1. Cu4SnSiO8 (#82): GGA-PBEsol volume per atom 12 Å³/atom
2. Heusler ZrCo2Sn: GGA-PBEsol volume per atom 15 Å³/atom; vs experiment: volume 15.13 Å³/atom (diffraction)
3. TiCoNiSi3 (R3m): PET-OMat-S (machine-learned potential) volume per atom 14 Å³/atom
4. RuCoNiSi6 (I4mm), at 3 GPa: r2SCAN meta-GGA volume per atom 13 Å³/atom